Calculated properties

compound	symmetry	system	method	remark	result	experiment
HfTl2Cl4I2	No. 12	-	PET-OMat-S (machine-learned potential)	-	arithmetic mean of the Voigt and Reuss shear moduli 3.83 GPa; E_Hill 10.03 GPa; highest Γ-point phonon frequency of the simulation cell 302.7 cm⁻¹; Poisson's ratio (Hill) 0.309; polycrystalline P-wave velocity 1.644 km/s; polycrystalline shear wave velocity 0.865 km/s	-
InCu6O8Cl	No. 225	-	vdW-DF2	-	density of states within about 0.4 eV of the Fermi energy 0.477 states/eV per atom	-
GaRh5Y6	No. 71	-	N12	-	calculated bandgap 0.00 eV	-
Ga3Cu4AgY2	No. 115	neutral vacancy on the yttrium sublattice (VY), 30-atom supercell	DFT-HSE06	-	density of states within about 0.4 eV of the Fermi energy 0.415 states/eV per atom	-
(11-20) Ti3HfAs2P2 surface	No. 156	8.9 Å thick	r2SCAN+rVV10+SOC	doubtful: it includes the strain energy of another functional's geometry	γ_surf 1.96 J/m2	-
BiSb7S12	No. 6	-	MS1	-	calculated bandgap 1.41 eV	-
PbCs4Ge3Sb4	No. 8	-	DFT-PBEsol	-	enthalpy of formation -0.26 eV atom⁻¹	-
ZrCaP2	-	thin film exposing the (11-20) face, thickness ≈ 9 Å, indices referred to the ordered cell	DFT-PBEsol	-	density of states within about 0.2 eV of the Fermi energy 0.263 states/eV per atom	-
Pb2MgI6	No. 12	nanosheet, 3-layer stack	MACE-MPA-0+D3(BJ) (machine-learned potential)	-	energy of cleavage 0.19 J/m2	-
NbMoWC3	No. 6	-	DFT-PBEsol	doubtful: it relaxed to a cell whose proportions differ from the given one's by over 8%	density of states within about 0.4 eV of the Fermi energy 0.455 states/eV per atom; arithmetic mean of the Voigt and Reuss shear moduli 206.4 GPa; E_Hill 517.8 GPa; Poisson's ratio (Hill) 0.255; polycrystalline P-wave velocity 7.654 km/s; polycrystalline shear wave velocity 4.392 km/s	-
PuSb	Fm-3m	(001) surface, 15.4 Å film	WC	-	density of states within about 0.2 eV of the Fermi energy 4.820 states/eV per atom; DOS spin polarization near E_F 97.19 %; maximum local spin moment 4.953 μ_B	-
2H-ZnSe	-	-	DD-RSH-CAM	-	calculated largest energy gap near the Fermi level 3.112 eV; calculated E_LUMO − E_HOMO 3.112 eV	band gap 2.8 eV (wurtzite)
ZnPdNbTi	No. 99	neutral vacancy on the palladium sublattice (VPd), 32-atom supercell	r2SCAN+D3(BJ)	-	density of states within about 0.4 eV of the Fermi energy 0.774 states/eV per atom	-
Nb2IrSi2	P4/mbm	-	rMGGAC	-	density of states within about 0.2 eV of the Fermi energy 0.766 states/eV per atom	-
(100) Bi2Se3 surface	No. 11	21.7 Å thick	DFT-HSE06	-	CBM depth below vacuum 4.42 eV	-
CuIrCa2N	No. 123	neutral vacancy on the iridium sublattice (VIr), 30-atom supercell, elemental reference states	DFT-HSE06	doubtful: it includes the strain energy of another functional's geometry	ΔE_f 2.51 eV	-
Cu4MgP2	-	thin film exposing the (001) face, thickness ≈ 9 Å, indices referred to the ordered cell	HISS	doubtful: this k-mesh is coarse for a metal	electron work function 5.23 eV	-
CdInGaO4	Cm	neutral Cd vacancy, 28-atom cell, from the pure elements	DFT-PBEsol	-	ΔE_f 4.74 eV	-
Sc2PTe2	-	nanosheet	DFT-HSE06	-	density of states within about 0.4 eV of the Fermi energy 0.361 states/eV per atom	-
BiCsSTe	No. 160	neutral vacancy on the sulfur sublattice (VS), 28-atom supercell	r2SCAN+D3(BJ)	-	calculated largest energy gap near the Fermi level 1.039 eV; calculated E_LUMO − E_HOMO 0.823 eV	-
Mn3As	No. 11	germanium incorporated on the arsenic sublattice (GeAs), substituted fraction x = 1/8	DFT-PBEsol	doubtful: it relaxed to a cell whose proportions differ from the given one's by over 8%	density of states within about 0.4 eV of the Fermi energy 0.748 states/eV per atom; DOS spin polarization near E_F -1.63 %; net spin magnetic moment per cell 0.201 μ_B; maximum local spin moment 2.936 μ_B	-
Na2CsSbSe4	No. 121	phosphorus incorporated on the selenium sublattice (PSe), substituted fraction x = 1/16	DFT-PBEsol	-	net spin magnetic moment per cell 1 μ_B; maximum local spin moment 0.470 μ_B	-
NbAs2	No. 12	manganese incorporated on the niobium sublattice (MnNb), substituted fraction x = 1/16	PET-OMat-S (machine-learned potential)	-	substitution energy E_sub 1.45 eV	-
Sb4Se4TeS	No. 12	-	r2SCAN+D4	doubtful: it includes the strain energy of another functional's geometry	enthalpy of formation -0.22 eV atom⁻¹	-
Al3Rh2Ru	No. 123	neutral vacancy on the aluminum sublattice (VAl) (14-fold site), 24-atom supercell	DFT-r2SCAN	-	average displacement of first-nearest-neighbor atoms away from the defect site -0.021 angstrom; maximum atomic displacement in the host lattice 0.058 angstrom	-
Mo2WSe6	-	neutral selenium-on-molybdenum antisite defect (SeMo) (site 1 of 2) in a sheet, 27-atom supercell	DFT-PBEsol	-	CBM depth below vacuum 4.73 eV	-
antiferrodistortive TiSrO3	-	nitrogen incorporated on the oxygen sublattice (NO) (6-fold site), substituted fraction x = 1/24	DFT-r2SCAN	-	calculated largest energy gap near the Fermi level 1.633 eV; calculated E_LUMO − E_HOMO 0.000 eV	undoped TiSrO3 (perovskite, I4/mcm): band gap 3.22 eV (single crystal, 8 K, photoluminescence)
Ag2ZnGeTe4	I-42m	Bi substituting for Te, 1 in 16	DFT-PBEsol	-	density of states within about 0.4 eV of the Fermi energy 0.267 states/eV per atom	-
CdGeP2 chalcopyrite	-	-	MS-PBEl	-	enthalpy of formation -0.09 eV atom⁻¹	formation enthalpy -97.2 kJ/mol
(110) AgAu8 surface	No. 139	18.3 Å thick	MS0	doubtful: it includes the strain energy of another functional's geometry	γ_surf 1.06 J/m2	-
BaAgZn2	R3m	(11-20) surface, 11.2 Å film	DFT-PBEsol	-	electron work function 3.19 eV	-
(110) SnAg5Mg4 surface	No. 123	7.2 Å thick	r2SCAN+D3(BJ)-ATM	-	density of states within about 0.2 eV of the Fermi energy 0.383 states/eV per atom	-